Formula, Space group, System, Theory, Computed minimum direct band gap [eV], lab value
TiBi2CaO6, P-6m2, at the lattice parameters of CaBi2HfO6, HSE06, 1.589, -
Zn2Hg3S5, I-4m2, "ε_[001] = +0.5%, uniaxial", PBEsol, 0.208, -
carbon (C), Cmcm, -, HSE06@PBE, 4.655, "C (diamond, Fd-3m): smallest direct gap 7.4 eV (300 K)"
Hf2In4GeO12, P1, at the lattice parameters of In4Hf2SnO12, PBEsol, 2.082, -
CdPb4S3Se2, I4/mmm, "ε_[001] = +2.4%, uniaxial", HSEsol, 1.041, -
C4H4Cl2, P-1, pressure: 3 GPa, PBEsol+D3, 2.304, -
GaAlPAs, Pmm2, at 3 GPa, PBEsol, 1.331, -
GaInCu2O4, R-3m, -, r2SCAN+D3(BJ)-ATM, 1.442, -
stannite copper cadmium germanium selenide, I-42m, "ε_[110] = +2.4%, uniaxial", HSE06, 0.778, unstrained Cu2CdGeSe4 (I-42m): band gap 1.29 eV (300 K)
C14H18Br2At2N2, P-1, "uniaxial [100] strain of +1.5%, laterally clamped", r²SCAN, 2.709, -
C6H4F8N2O6, P-1, -, r²SCAN, 4.863, -
SnTa2O6, C2/c, -4.5% biaxial strain parallel to (010), SCAN+rVV10, 2.240, -